Computed values

face-centered cubic nickel by revPBE -> elastic stiffness constant C12 147.5 GPa, elastic stiffness constant C44 125.5 GPa, maximum site-projected spin moment 0.660 μB; vs measured: C12 147.3 GPa (fcc), C44 124.2 GPa (fcc), ordered moment 0.6 μB (for Ni, reduced to saturation at 0 K)
cobalt [Fm-3m] by DFT-LDA -> elastic stiffness constant C12 226.2 GPa, elastic stiffness constant C44 184.5 GPa, maximum site-projected spin moment 1.483 μB, VRH Poisson's ratio 0.299, vL (polycrystal) 6.761 km s⁻¹, shear sound speed (polycrystalline) 3.622 km s⁻¹; vs measured: C12 160 GPa (298 K), C44 92 GPa (298 K), Poisson's ratio 0.337 (β (fcc), 298 K); Co (P63/mmc): longitudinal speed of sound 5.73 km/s (298 K), transverse speed of sound 3.04 km/s (polycrystal); Co (cubic close-packed (fcc), nanocrystalline, Fm-3m): ordered moment 1.8 μB (film, 21.6 nm, for Co, 300 K, SQUID magnetometry)